B2 AlRu [Pm-3m, no. 221]
functional: SevenNet-0 (machine-learned potential)
cell volume per atom: 13.6 A^3/atom
lab value: volume 13.39 Å³/atom (diffraction)

O3-type sodium cobalt oxide, P = 2.5 GPa
functional: PBEsol
cell volume per atom: 9.1 A^3/atom